Computed values

Within GGA-PBEsol, CaGa<sub>4</sub>O<sub>7</sub> in C2/c, No. 15 is found to have a V/N of 14 Å^3/atom. When it is measured, the volume is 13.36 Å³/atom (diffraction).
Within PET-MAD-S 1.6 (machine-learned potential), In<sub>2</sub>Lu in P6/mmm, No. 191 is found to have a V/N of 24 Å^3/atom.
Within GGA-PBEsol, Cu<sub>6</sub>S<sub>5</sub>Se in R3m, No. 160 is found to have a V/N of 17 Å^3/atom.
Within GGA-PBEsol, hexagonal LaCeCu<sub>2</sub>Si<sub>2</sub> in No. 187 is found to have a V/N of 20 Å^3/atom.
Within CHGNet 0.3.0 (machine-learned potential), AlCr in Pm-3m, No. 221 (remark: not the ground state) is found to have a V/N of 14 Å^3/atom.
B2 CoFe was studied in optB86b-vdW, where its V/N equals 11 Å^3/atom. When it is measured, the volume is 11.66 Å³/atom (diffraction).
BaF<sub>6</sub>Os in R-3m, No. 166 was studied in r2SCAN+D3(BJ)-ATM, where its V/N equals 15 Å^3/atom.
Within SevenNet-0 (machine-learned potential), Br<sub>3</sub>IMgRb<sub>2</sub> in Immm, No. 71 (at 1.5 GPa) is found to have a V/N of 36 Å^3/atom.
AgGa<sub>3</sub>Ir<sub>4</sub> in P4/mmm, No. 123 was studied in DFT-LDA, where its V/N equals 14 Å^3/atom.
Within rev-vdW-DF2, Co<sub>2</sub>Te in Cmcm, No. 63 is found to have a V/N of 17 Å^3/atom.
Within SCAN, Pb3MgS4 in P4/mmm (+2% biaxial strain in the (001) plane) is found to have a V/N of 26 Å^3/atom.
Within PET-OMat-S (machine-learned potential), Ta<sub>7</sub>V in Pmmm, No. 47 (+1.6% biaxial strain in the (100) plane) is found to have a V/N of 18 Å^3/atom.
Within PET-OMat-S (machine-learned potential), Ba<sub>2</sub>GeMg<sub>6</sub>Si<sub>2</sub> in Amm2, No. 38 is found to have a V/N of 26 Å^3/atom.
C<sub>6</sub>H<sub>4</sub>N<sub>2</sub>Se in P2<sub>1</sub>/c, No. 14 was studied in HSE06+D3(BJ), where its V/N equals 12 Å^3/atom. When it is measured, the volume is 12.63 Å³/atom (291 K, diffraction).
γ-H<sub>2</sub>Mg in Pbcn, No. 60 (-0.8% uniaxial strain along [010]) was studied in r2SCAN+D4, where its V/N equals 10 Å^3/atom. Measurements on unstrained H2Mg (P42/mnm) find a volume of 10.27 Å³/atom (diffraction).
TaTi<sub>2</sub> in Fd-3m, No. 227 was studied in optB88-vdW, where its V/N equals 17 Å^3/atom.